First-principles data

[PBE0@PBE] MoSTe (Cm), +3% uniaxial strain along [001]: calculated minimum vertical band gap = 2.012 eV
[HSE06 hybrid DFT] YNbO4 (Cmmm): calculated minimum vertical band gap = 3.824 eV [lab value: YNbO4 (monoclinic fergusonite, C2/c): band gap = 4.55 eV (powder, UV-vis diffuse reflectance)]
[DFT-LDA] BiTeCl (P6_3mc), -0.75% strain applied along the [0001] axis: calculated minimum vertical band gap = 1.096 eV [lab value: BiTeCl (P63mc): band gap = 0.77 eV (an absorption edge that doping may raise slightly, at 5 K, by infrared transmission, on thin flakes)]
[HSE06 hybrid DFT] Ti3HfO8 (Pm): calculated minimum vertical band gap = 4.763 eV
[GW (G0W0@PBE)] zinc-blende AlP (F-43m), +0.8% uniaxial strain along [110]: calculated minimum vertical band gap = 4.069 eV [lab value: unstrained AlP (zincblende, F-43m): smallest direct gap = 3.62 eV (298 K)]
[PBE0@PBE] SnSiO4 (P2_1): calculated minimum vertical band gap = 5.138 eV
[GW (G0W0@PBE)] CuAu-type InGaP2, (001) biaxial strain, ε_∥ = +2%, ε_⊥ = 0: calculated minimum vertical band gap = 1.069 eV [lab value: unstrained Ga0.5In0.5P (alloy, F-43m): band gap = 1.98 eV]
[DFT (PBE)] CdZnSe2 (P3m1), under 4 GPa pressure: calculated minimum vertical band gap = 0.914 eV [lab value: CdZnSe2 (alloy, F-43m) at ambient pressure: band gap = 2.1 eV (experimental value quoted from Adachi's 2009 compilation)]